Measurements on undoped YPO4 (I41/amd) find an optical gap of 8.55 eV (powder, 7 K, exciton peak in VUV luminescence excitation spectrum). HSE06@PBE gives the point defect N(O) in xenotime yttrium orthophosphate (1-in-24 replacement) a theoretical largest spacing between adjacent energy levels near the Fermi level of 4.367 eV, a theoretical energy separation between the highest filled and lowest empty states of 2.401 eV, a total magnetization of the cell of 1 μB and a largest single-site spin moment (m_max) of 0.272 μB.
PBE gives the (100) surface of AlCu (C2/m) (slab thickness = 12.9 Å) a DOS within ~0.2 eV of EF of 0.295 states/eV per atom.
WC predicts that the (11-20) surface of MnZnO2 (P-6m2) (slab thickness = 3.6 Å) (remark: not the ground state; doubtful: it includes the strain energy of another functional's geometry) has a surface energy per unit area of 1.04 J/m².
Experiment gives the (110) surface of AlSb (F-43m) an ionisation energy of 5.22 eV ((110) face). HSE06@PBE gives the (110) surface of cubic aluminum antimonide (slab thickness = 19.6 Å) a VBM depth below vacuum of 5.13 eV.
PBEsol predicts that the (010) surface of Ga3AlN4 (Cm) (slab thickness = 4.7 Å) has a nearest-neighbor distance averaged over all atoms of 1.855 Å, a height difference between the highest and lowest nuclei in the film of 3.271 Å and a closest atom–atom distance of 1.798 Å.
PBEsol predicts that Si3C2 (R3m) has a DOS within ~0.4 eV of EF of 0.145 states/eV per atom.
PBEsol gives the (100) surface of MgFeF4 (Cmmm) (10.0 Å film) an electron work function of 5.45 eV.
MACE-MPA-0 (machine-learned potential) gives the point defect O(i)[0] in Ge3Si3N8 (Imm2) (28-atom simulation cell, with respect to the elemental phases) a formation enthalpy of 2.41 eV.
In the lab, GaAs (zincblende, F-43m) shows a density of 5.316 g/cm³ (300 K). PBE gives gallium(III) arsenide (P6_3/mmc) a unit-cell edge length a of 3.764 Å, a c lattice constant of 6.472 Å, a calculated density of 6.048 g/cm^3, a nearest-neighbor distance averaged over all atoms of 2.709 Å and a closest atom–atom distance of 2.709 Å.
PBE gives the (11-20) surface of InAlPAs (R3m) (8.2 Å film) a VBM depth below vacuum of 5.31 eV.
PBEsol gives wurtz-stannite CdCu2SiSe4 a calculated density of 5.504 g/cm^3, a nearest-neighbor distance averaged over all atoms of 2.366 Å, a unit-cell edge length a of 7.976 Å, a lattice parameter b of 6.763 Å, a c lattice constant of 6.527 Å and an average distance from Cd to its 4 nearest neighbors of 2.650 Å.
PBEsol+D3(BJ) gives a free-standing 2D crystal of Sn2AsPCl2 (Pm) (1L nanosheet) (remark: doubtful) a VBM depth below vacuum of 5.67 eV.